compound; symmetry; case; theory; volume [Å³/atom]; experiment
Rb2MnCl6; Fm-3m; moments aligned in the same direction; r²SCAN; 26.8; Rb2MnCl6 (Fm-3m): volume = 26.45 Å³/atom (diffraction)
CdZn3Se4; I-42m; -; B3PW91; 24.6; -
Y2BiO2; I4/mmm; at 7.5 GPa; r²SCAN; 18.6; -
RuIr3O8; Immm; biaxially strained by -2% in the (100) plane; GGA-PBEsol; 10.2; -